Computed values

GeIn (space group F-43m) / r2SCAN+rVV10 / mean atomic volume 28.6 Å3/atom
SnGeBi4Se8, sheet, +2% biaxial strain in its plane / DFT (PBE) (remark: doubtful) / workfunction 5.77 eV
ordered Ga0.5Al0.5Sb (space group Cm) / DFT (PBEsol) / calculated band gap 0.40 eV
fcc elemental iron (space group Fm-3m) / DFT (PBEsol) (remark: not the ground state) / mean density of states in a window of roughly ±0.2 eV centred on EF 1.621 states/eV per atom / mean Fermi velocity ⟨vF⟩ 3.790 10⁵ m/s / spin polarization near the Fermi level -7.46 % / largest on-site spin moment 0.393 μB [measured: ordered moment 0.7 μB (γ, for Fe, neutron diffraction)]
dithallium oxide (Tl2O), 2D form, +1.5% biaxial strain in its plane / PBE+SOC / electron affinity 3.53 eV
Br2HNaZn (space group Pmmm), on the lattice of NaZnHCl2 / DFT (PBEsol) / mean distance to the closest neighbouring atom 2.297 angstrom / average distance from the Br site to its 2 nearest neighbors 2.570 angstrom
potassium metaniobate (KNbO3) (space group P4mm), +1.6% uniaxial strain along [100] / DFT (PBEsol) / lattice parameter c 4.037 angstrom / theoretical density 4.633 g cm⁻³ / mean distance to the closest neighbouring atom 2.105 angstrom / minimum distance from K to its nearest neighbors 2.780 angstrom / d_max from K to its first coordination shell 2.921 angstrom / mean strain normal to the load axis -0.402 % [measured: unstrained KNbO3 (Amm2): density 4.64 g/cm³ (298 K); unstrained KNbO3 (P4mm): a = 3.996, c = 4.063 Å (diffraction)]
L12 Pt3Ti (space group Pm-3m), +1% biaxial strain in the (110) plane / WC / mean Fermi velocity ⟨vF⟩ 2.740 10⁵ m/s
tapiolite-(Mn) (manganese(II) tantalate) / DFT (PBEsol) / average electron effective mass 1.36 mₑ
AlAs2In3P2 (space group R3m), +0.75% uniaxial strain along [1-100] / DFT (PBE) / mean atomic volume 26.5 Å3/atom
O6Ti2Zr (space group C222) / DFT (PBE) / ΔEf -3.10 eV per atom
CsCl-type MgPd (space group Pm-3m) / AM05 (remark: doubtful) / mean Fermi velocity ⟨vF⟩ 6.483 10⁵ m/s